Simulation summary

With GGA-PBE, we obtain for Hf₃GeO₈ (Amm2, No. 38) a volume of 11.2 Å³ per atom.

With GGA-PBEsol, we obtain for wurtzite CdTe a volume of 34.2 Å³ per atom. In the lab, CdTe (F-43m) shows a volume of 34.01 Å³/atom (diffraction).

With Tersoff (force field), we obtain for SiGe (Cm, No. 8) a volume of 21.3 Å³ per atom.

With GGA-PBE, we obtain for hcp Ge (P63/mmc) a volume of 19.9 Å³ per atom. In the lab, Ge (Fd-3m) shows a volume of 22.63 Å³/atom (298 K, diffraction).

With PBE+D4, we obtain for Al₂BiLaO₆ (R32, No. 155) (-4.5% biaxial strain in the (0001) plane) a volume of 10.1 Å³ per atom.

With MACE-MPA-0 (machine-learned potential), we obtain for TiLa₂ZnO₆ (R-3, No. 148) a volume of 12.6 Å³ per atom. In the lab, TiLa2ZnO6 (P21/c) shows a volume of 12.33 Å³/atom (diffraction).

With PET-OMAD-S (machine-learned potential), we obtain for WTaCP (P3m1, No. 156) a volume of 15.8 Å³ per atom.

With GGA-PBE, we obtain for W4GeSi7 (Pm) (+0.8% biaxial strain in the (001) plane) a volume of 14.1 Å³ per atom.

With r2SCAN+rVV10, we obtain for ZnSiN2 (R3m) (-1.5% biaxial strain in the (10-10) plane) a volume of 10.2 Å³ per atom.

With PET-OMAD-S (machine-learned potential), we obtain for B2 MoW (-1.5% uniaxial strain along [111]) a volume of 15.4 Å³ per atom.

Calculations on rhombohedral Sb (R-3m, No. 166) with GGA-PBEsol yield a volume of 29.8 Å³ per atom. In experiments on it, the volume is 30.14 Å³/atom (diffraction).

Calculations on Sc₂ZnO₄ spinel with GGA-PBE yield a volume of 12.2 Å³ per atom.

With GFN1-xTB (tight binding), we obtain for BAs (P-6m2, No. 187) a volume of 17.3 Å³ per atom. Experimentally, BAs (F-43m) has a volume of 13.63 Å³/atom (diffraction).

Calculations on GaFe₃B (Pm-3m, No. 221) (no spin) with GGA-PBEsol yield a volume of 10.5 Å³ per atom.

Calculations on Al₃GaN₄ (P-43m, No. 215) with GGA-PBEsol yield a volume of 10.7 Å³ per atom.

With MACE-MPA-0 (machine-learned potential), we obtain for GaCuC₂O₆ (R-3, No. 148) a volume of 10.1 Å³ per atom.